Within r2SCAN meta-GGA, a bromine atom occupying a tellurium lattice site in Cd3Se2Te in P-3m1 (1 in 4) is found to have a lattice parameter a of 4.109 Å, a c of 10.10 Å, an average distance from the dopant site to its 6 nearest neighbors of 3.051 Å and a relative variation of the volume per atom of -0.407 %. Within DFT (PBEsol), orthorhombic MnCoSi is found to have a lattice parameter a of 5.623 Å, a lattice parameter b of 3.610 Å, a c of 6.802 Å, a crystallographic density D_x of 6.828 g/cm³, a ⟨d_NN⟩ of 2.314 Å and a minimum interatomic distance of 2.237 Å. In the lab, it shows a = 5.863, b = 3.689, c = 6.859 Å (polycrystal, 295 K, X-ray diffraction, on the paper's own axes). A lead atom occupying a titanium lattice site (6-fold site) in epsilon-TiO (16.7% Pb) was studied in DFT (PBEsol), where its lattice parameter a equals 5.024 Å, its c equals 3.218 Å, its average distance from the dopant site to its 6 nearest neighbors equals 2.493 Å and its relative variation of the volume per atom equals 16.50 %. An oxygen atom occupying a nitrogen lattice site (site 1 of 3) in Ti4AlN5 in R-3m (20% O) was studied in DFT (PBE), where its lattice parameter a equals 2.981 Å, its c equals 36.98 Å, its average distance from the dopant site to its 6 nearest neighbors equals 2.217 Å and its relative variation of the volume per atom equals 0.955 %. Within r2SCAN meta-GGA, Ge substituting for As in Sr4As2O in I4/mmm (1 in 10) is found to have a lattice parameter a of 4.873 Å, a c of 16.32 Å, an average distance from the dopant site to its 9 nearest neighbors of 3.396 Å and a relative variation of the volume per atom of 0.445 %. Within rVV10, GeBiSbS4 in R3m is found to have a lattice parameter a of 3.972 Å and a c of 38.16 Å. Within DFT (PBE), beta-TeO3 is found to have a lattice parameter a of 5.050 Å, a c of 13.23 Å, a crystallographic density D_x of 5.988 g/cm³, a ⟨d_NN⟩ of 1.952 Å and a minimum interatomic distance of 1.952 Å. As measured, it has a = 4.896, c = 13.022 Å (diffraction) and a density of 5.1 g/cm³. Within r2SCAN meta-GGA, P substituting for Se (site 1 of 4) in Pb3Sn2SSe4 in R3m (25% P) is found to have a lattice parameter a of 4.189 Å, a c of 52.83 Å, an average distance from the dopant site to its 6 nearest neighbors of 2.885 Å and a relative variation of the volume per atom of -4.931 %. Sr3Zn4Sb4 in Immm was studied in DFT (PBEsol), where its lattice parameter a equals 4.973 Å, its lattice parameter b equals 7.358 Å, its c equals 15.30 Å, its crystallographic density D_x equals 5.999 g/cm³, its ⟨d_NN⟩ equals 2.896 Å and its minimum interatomic distance equals 2.659 Å. A silicon atom occupying a calcium lattice site in fluorite CaF2 (1 in 8) was studied in DFT-LDA, where its lattice parameter a equals 5.354 Å, its average distance from the dopant site to its 8 nearest neighbors equals 2.355 Å and its relative variation of the volume per atom equals 1.243 %. Within DFT (PBEsol), MnCo2Ge in Fm-3m is found to have a lattice parameter a of 5.653 Å, a crystallographic density D_x of 9.025 g/cm³, a ⟨d_NN⟩ of 2.448 Å and a minimum interatomic distance of 2.448 Å. Experimentally, MnCo2Ge (Fm-3m) has a = 5.748 Å (300 K, synchrotron anomalous X-ray powder diffraction). Ga4Te2SeS in P3m1 was studied in PBE+D3(BJ), where its lattice parameter a equals 3.899 Å and its c equals 16.08 Å.